DFT results

- LiP3O8 in C2/m: MACE-MPA-0 (machine-learned potential) (remark: doubtful: it relaxed to a cell whose proportions differ from the given one's by over 8%) mean atomic volume 12.9 Å3/atom
- Pb3FeNb2O9 in P-3m1: r2SCAN magnetic moment per atom 0.27 μ_B/atom
- arsenic monoselenide (AsSe) in P21/c, uniaxially strained by +1% along [010]: rev-vdW-DF2 mh* (harmonic average over directions) 0.754 mₑ, total energy per atom referenced to zero strain 0.141 meV atom⁻¹, uniaxial stress (tension positive) 0.183 GPa
- KGdSSe in R3m, with the lattice vectors of KLaSSe: PBEsol+U+SOC highest spin moment of any atom 6.835 Bohr magnetons, maximum absolute local orbital moment 0.007 Bohr magnetons
- PtCuNi2Al4 in Amm2: MACE-MPA-0 (machine-learned potential) (remark: doubtful: it relaxed to a cell whose proportions differ from the given one's by over 8%) bulk modulus K 162 GPa
- PbSiC2 in Pmm2: LDA (remark: doubtful) average Fermi velocity 6.680 10⁵ m/s
- wurtzite cadmium sulphide in P63mc, [0001]–[11-20] shear strain: +1.5%: HSE06 calculated bandgap 2.18 eV [experiment: unstrained CdS (P63mc): band gap = 2.5 eV]
- C6H16Ga2Cl4N2 in P-1, on the lattice of C6H16Al2Cl4N2: rVV10 me* 1.85 mₑ
- Li2PbMnCl6 in P-1, 120° magnetic spiral: CAM-B3LYP calculated bandgap 7.63 eV
- In6AlSb7 in R3m: SevenNet-0 (machine-learned potential) bulk modulus K 39 GPa
- Fe4Ti3Si in Im-3m: PBEsol DOS near EF (about ±0.2 eV) 0.194 states/eV per atom
- UCoGa5 in P4/mmm: r2SCAN DOS near EF (about ±0.2 eV) 0.459 states/eV per atom
- boron iodide (BI3) in P63/m, 4 GPa: HSE06+D3 volumetric strain -30.09 %
- LaH2I in R-3m: PBEsol+D3(BJ) wavenumber of the lowest-lying optical phonon at the Brillouin zone centre (negative if imaginary) 38.80 cm⁻¹
- Zn2Sn2GeO8 in C2/m: PBEsol me* 0.27 mₑ
- MnIrCoSn in F-43m: WC calculated bandgap 0.00 eV